DFT results

Calculations on MgAl2O4 spinel in Fd-3m (-1.5% biaxial strain in the (001) plane) with PBEsol yield a calculated band gap of 5.3 eV.

With r²SCAN, we obtain for AlB2-type YB2 (-2.4% biaxial strain parallel to (0001)) a calculated band gap of 0.0 eV. In the lab, unstrained YB2 (P6/mmm) shows a band gap of 0 eV (metallic, no gap).

Calculations on K2S in Fm-3m with PBEsol+D3(BJ) yield a calculated band gap of 2.5 eV.

Calculations on MgO (under biaxial strain of -3.6% in the (111) plane, other dimensions fixed) with HSE06 yield a calculated band gap of 7.1 eV. Experimentally, unstrained MgO (magnesia, Fm-3m) has a band gap of 7.8 eV.

Calculations on CdTe (+1% biaxial strain parallel to (001)) with HSE06@PBE yield a calculated band gap of 1.4 eV. When unstrained CdTe (zincblende, F-43m) is measured, the band gap is 1.49 eV (298 K, direct).

Calculations on alpha-GeTe in R3m (+3% biaxial strain in the (11-20) plane) with r²SCAN yield a calculated band gap of 0.4 eV. Measurements on unstrained GeTe (R3m) find an optical gap of 0.5 eV.

With LDA, we obtain for K3AuO in Pm-3m (at 3 GPa) a calculated band gap of 0.3 eV.

With HSE06, we obtain for RbScS2 in R-3m, rhombohedral a calculated band gap of 2.8 eV.

Calculations on B11 ZrAg with rVV10 yield a calculated band gap of 0.0 eV.

With HSE06@PBE, we obtain for K2Te in Fm-3m, cubic a calculated band gap of 3.0 eV.

With PBEsol, we obtain for rock-salt NaCl in Fm-3m a calculated band gap of 5.0 eV. In the lab, it shows a band gap of 9.0 eV (approximate, optical absorption).

With LDA, we obtain for TaNbN2 in P-6m2, hexagonal a calculated band gap of 0.0 eV.

With rev-vdW-DF2, we obtain for Hf2NbC2N in I4mm (on the lattice of Hf2ZrC2N) a calculated band gap of 0.0 eV.

Calculations on α-WC (+0.75% biaxial strain parallel to (10-10)) with PBEsol yield a calculated band gap of 0.0 eV. Experiment gives unstrained WC (P-6m2) a band gap of 0 eV (a metal, no gap).

Calculations on Ti2CGe MAX phase ([0001] axis strained uniaxially by -1.5%) with RPBE yield a calculated band gap of 0.0 eV. When unstrained Ti2CGe (P63/mmc) is measured, the band gap is 0 eV (a metal, no gap).

Calculations on rutile MgF2 in P42/mnm, tetragonal (at a pressure of 4 GPa) with HSE06@PBE yield a calculated band gap of 9.5 eV. As measured, MgF2 (P42/mnm) at ambient pressure has a band gap of 12.0 eV.

With HSE06@PBE, we obtain for MgCN2 in R-3m (+1.2% biaxial strain in the (0001) plane) a calculated band gap of 5.2 eV.

With r2SCAN+rVV10, we obtain for wurtzite GaP a calculated band gap of 1.7 eV. As measured, GaP (wurtzite, P63mc) has a band gap of 2.13 eV (nanostructure, 4 K).

With PBE+D3, we obtain for CdZnSe2 in P-4m2 (-2% uniaxial strain along [001]) a calculated band gap of 0.8 eV. Experiment gives unstrained CdZnSe2 (alloy, F-43m) a band gap of 2.1 eV (experimental value quoted from Adachi's 2009 compilation).

With optB88-vdW, we obtain for CsCl-type MgRh a calculated band gap of 0.0 eV.

With HSE06, we obtain for ScAuO2 in P63/mmc a calculated band gap of 3.0 eV.

Calculations on diamond (C) ([001] axis strained uniaxially by +1.6%) with PBEsol yield a calculated band gap of 3.8 eV. In the lab, unstrained C (diamond II, Fd-3m) shows a band gap of 5.47 eV.

With PBE, we obtain for alpha-Ti (under biaxial strain of -2.4% in the (0001) plane, other dimensions fixed) a calculated band gap of 0.0 eV. As measured, unstrained Ti (P63/mmc) has a band gap of 0 eV (a metal, no gap).

With LDA, we obtain for TiWRuAl in F-43m, cubic a calculated band gap of 0.0 eV.

With LDA, we obtain for WGeSi in Fdd2, orthorhombic a calculated band gap of 0.0 eV.

With HSE06, we obtain for cubic CdF2 (under biaxial strain of +2.25% in the (001) plane, other dimensions fixed) a calculated band gap of 5.0 eV. In experiments on unstrained CdF2 (cubic fluorite, Fm-3m), the band gap is 8.0 eV.

With PBEsol, we obtain for rock-salt ScS ([110] axis strained uniaxially by +1.5%) a calculated band gap of 0.0 eV. When unstrained ScS (Fm-3m) is measured, the band gap is 0 eV (a metal, no gap).

With LDA, we obtain for MoPt2 in Immm, orthorhombic a calculated band gap of 0.0 eV.

With HSE06@PBE, we obtain for cubic SrF2 in Fm-3m a calculated band gap of 9.1 eV.

Calculations on 2H-SiC in P63mc (at 4 GPa) with GW (G0W0 from PBE) yield a calculated band gap of 3.1 eV. When SiC (2H, P63mc) at ambient pressure is measured, the band gap is 3.2 eV.

With PBE0, we obtain for Sr3SnTe4 in Pm-3m, cubic a calculated band gap of 1.4 eV.

With GLLB-SC, we obtain for matlockite-type BaFI in P4/nmm, tetragonal a calculated band gap of 6.4 eV.